Calculated properties

- ordered W0.25Mo0.75O3 (space group Pm, #6): r2SCAN+rVV10 computed band gap 1.64 eV
- BaMnSb2 (space group I-4m2), at 8 GPa: PBEsol computed band gap 0.00 eV
- STO (space group R3m, #160): AM05 computed band gap 1.93 eV; vs measured: SrTiO3 (perovskite): band gap = 3.2 eV (n-type anode, band-gap light photon energy)
- ordered Sn0.25Si0.75O2 (space group C2/m, #12), ε = -3% along [010], all other strain components zero: PBEsol computed band gap 3.84 eV
- In2AlP2As (space group P3m1), at 1 GPa: PBE computed band gap 0.91 eV
- ordered Ge0.5625Si0.4375 (space group Cm, #8): AM05 computed band gap 0.37 eV
- TiSi2C3 (space group P3m1, #156), -3% equibiaxial strain in (0001): PBE0 computed band gap 2.41 eV
- Te2Ta2O9 (space group Fdd2, #43), in the unit cell of Te2V2O9: HSE06 computed band gap 3.93 eV
- WCu2S2Se2, free-standing 2D crystal, in-plane strain: -0.8%, biaxial: HSEsol (remark: doubtful: the step to a band edge, which was taken from another method's bands, may not hold here) computed band gap 2.23 eV
- AlGa2NAs2 (space group P3m1, #156): HSE06 computed band gap 0.00 eV
- NbTaLi2O6 (space group P4/mmm, #123): PBE computed band gap 1.56 eV
- In4ZnSiN6 (space group Cm, #8): HSE06+D3(BJ) computed band gap 1.11 eV
- Mg2PCl (space group P-4m2): PBEsol computed band gap 0.00 eV
- 3C-silicon carbide, -1% equibiaxial strain in (001): GW (G0W0@PBE) computed band gap 2.14 eV; vs measured: unstrained SiC (3C, F-43m): band gap = 2.36 eV (300 K)
- Ti4CaSrBa2O12 (space group I4/mmm, #139), (110) biaxial strain, ε∥ = +2%, ε⊥ = 0: PBE0 computed band gap 4.00 eV
- cesium tetrachloropalladate(II) (space group P4/mmm, #123), in the unit cell of Tl2PdCl4: HSE06 computed band gap 3.06 eV
- rhombohedral Sb (space group R-3m), at 1.5 GPa: PBEsol computed band gap 0.00 eV; vs measured: Sb (amorphous) at ambient pressure: band gap = 0.1 eV
- magnesium silicon nitride (space group R3m, #160), in the unit cell of MgGeN2: PBEsol computed band gap 1.01 eV; vs measured: unstrained MgSiN2 (Pna21): band gap = 5.6 eV (X-ray emission and absorption)
- ZrPbO2Se (space group P4/mmm, #123): HSE06@PBE computed band gap 1.43 eV
- monoclinic HfO2 (space group P21/c): SCAN computed band gap 4.47 eV; vs measured: band gap = 5.9 eV
- Pb2Mn3V3 (space group Pm, #6): PBEsol computed band gap 0.00 eV
- Co3CdN (space group Pm-3m): PBE computed band gap 0.00 eV
- Pt3Zn2La (space group Cmmm, #65), -0.8% [010] uniaxial strain: PBE computed band gap 0.00 eV
- ordered PbS0.25Se0.75 (space group P4/mmm, #123): SCAN computed band gap 0.42 eV
- Ba3ZrHf2O9 (space group P4/mmm), on the lattice of Ba3ZrTi2O9: LDA computed band gap 3.37 eV
- Bi2O2Se (space group I4/mmm), +3% uniaxial strain along [001]: HSE06@PBE computed band gap 1.28 eV
- Ag2TlI3 (space group Cmcm, #63): HSE06@PBE computed band gap 2.94 eV
- ordered Cd0.5Zn0.5O (space group Cmmm, #65), in the unit cell of MgZnO2: HSE06 computed band gap 1.61 eV
- KTaO3 (space group Pm-3m): HSE06@PBE computed band gap 3.90 eV; vs measured: band gap = 3.5 eV (n-type)
- ordered RuGe0.25Si0.75 (space group R3, #146), (0001) biaxial strain, ε∥ = +1.5%, ε⊥ = 0: PBEsol computed band gap 0.16 eV
- rock-salt indium(III) nitride (space group Fm-3m, #225), -0.75% equibiaxial strain in (001): LDA (remark: doubtful: the gap is so narrow that the bands may be crossed or inverted) computed band gap 0.12 eV; vs measured: InN (phase not stated): band gap = 0.7 eV (298 K, low doping, approximate)
- CrTaTe4, sheet: HSEsol computed band gap 0.00 eV